Computed values

At the DFT (PBEsol) level, AuAg₄Zn₄(110) (I4/mmm) (film 12.4 angstroms in thickness) shows a N(E) within ~0.2 eV of EF of 0.266 states/eV per atom. According to DFT (PBEsol), Sn at the Al position (site 2 of 3) in Ga₅Al₃AsSb₇ (Pmm2) (1/6 substitution) (remark: doubtful) has a substitutional energy of 0.57 eV. According to DFT (PBEsol), NaSO₂Br(010) (P2₁/m) (film 8.2 angstroms in thickness) has a γ_surf of 0.12 J/m^2. At the hybrid DFT (HSE06) level, Ti substituting for V in Ta2VRu5 (Pbam) (1 in 4) shows a substitutional energy of -0.57 eV. At the PET-OMAD-S (machine-learned potential) level, anticotunnite lithium oxide shows an average volume per atom of 7.6 Å3/atom. Experiment gives Li2O (Fm-3m) a volume of 8.18 Å³/atom (diffraction). At the DFT (r2SCAN) level, SrYAu2Zn2 (P-3m1) shows a N(E) within ~0.2 eV of EF of 0.615 states/eV per atom. According to r2SCAN+D3(BJ), a neutral La vacancy (site 1 of 2) in La2Y3LuO9 (P3m1) (45-atom cell) has a calculated largest energy gap near the Fermi level of 4.262 eV and a calculated ε(lowest unoccupied) − ε(highest occupied) of 0.000 eV. According to DFT (PBEsol), the (010) surface of AgSn5 (Cmmm) (22.0 Å film) (remark: doubtful) has a N(E) within ~0.2 eV of EF of 0.516 states/eV per atom.